Computed values

cubic iron(II,III) oxide by DFT-PBE → atomic volume 10.5 A^3/atom [expt.: volume 10.56 Å³/atom (diffraction)]
thallium bismuth telluride (R-3m, #166) by r2SCAN+D4 → computed bandgap energy 0.75 eV
theta-Fe4Al13 (C2/m) by DFT-r2SCAN → formation enthalpy -0.22 eV per atom
cadmium tetraphosphide (P2_1/c, #14), at the r²SCAN equilibrium geometry by PBEsol-1/2 → computed minimum direct band gap 0.82 eV [expt.: band gap 0.91 eV]